Formula; Symmetry; System; Theory; Result; measured
AlIn3PAs3; Pm; -; DFT-PBEsol; "mass per unit volume 5.006 g/cm^3; mean NN distance 2.506 angstrom; a-axis length 6.877 angstrom; b lattice parameter 4.186 angstrom; lattice constant c 7.225 angstrom; ∠(a, c) of the conventional cell 90.06 degrees"; -
Al4As3P; P-43m; -; LAK; E_form -0.62 eV/atom; -
C (carbon); -; B_C in a sheet, 5.56% B; DFT-PBE; vacuum work function 5.37 eV; -
PtCu2(010) surface; P2_1/m, monoclinic; 5.4 Å film; DFT-r2SCAN; electronic density of states near the Fermi level (within about 0.2 eV) 0.419 states/eV per atom; -
ordered W0.25Mo0.75Se2; Pmm2, orthorhombic; -; rev-vdW-DF2; "a-axis length 3.303 angstrom; b lattice parameter 13.04 angstrom; lattice constant c 5.721 angstrom"; -
Ga3YN4; P3m1, trigonal; -; DFT-r2SCAN; "computed max. energy gap near E_F 2.010 eV; computed HOMO-LUMO energy gap ΔE_HL 2.010 eV"; -
ordered InSe0.5S0.5(100) surface; Pmn2_1, orthorhombic; 4.1 Å film; DFT-PBE; E_vac − E_CBM 4.47 eV; -
HfRu; -; (110)-oriented slab, about 9 Å thick; DFT (LDA); vacuum work function 4.66 eV; -
ordered Mg0.5Zn0.5O(11-20) surface; R-3m, rhombohedral; 9.0 Å film; WC; computed lowest direct band-gap energy E_dir 1.200 eV; Mg0.5Zn0.5O (alloy, P63mc): band gap 4.5 eV (film)
SiS2 (silicon disulfide); P4_2/nmc, tetragonal; two-dimensional (2D) nanosheet, 2 layers; HSE06@PBE; computed lowest direct band-gap energy E_dir 3.121 eV; -
Co3Ni2Si10; C2/m; neutral Si vacancy (site 2 of 5), 45-atom cell; DFT-r2SCAN; electronic density of states near the Fermi level (within about 0.4 eV) 0.234 states/eV per atom; -
WAu; Pm-3m, cubic; -; WC; electronic density of states near the Fermi level (within about 0.4 eV) 1.210 states/eV per atom; -
HfZr2N3(10-10) surface; P-3m1, trigonal; 8.3 Å film; vdW-DF-cx; vacuum work function 3.40 eV; -
NiSi2P3; Imm2, orthorhombic; -; DFT-PBEsol; electronic density of states near the Fermi level (within about 0.2 eV) 0.234 states/eV per atom; -
TiMoFe2; P4/mmm; (110) surface, 6.3 Å film; EAM (force field); surface formation energy 1.98 J/m2; -
LaHg; P4/mmm, tetragonal; under +3% of biaxial strain in the (001) plane; AM05; electronic density of states near the Fermi level (within about 0.4 eV) 1.107 states/eV per atom; -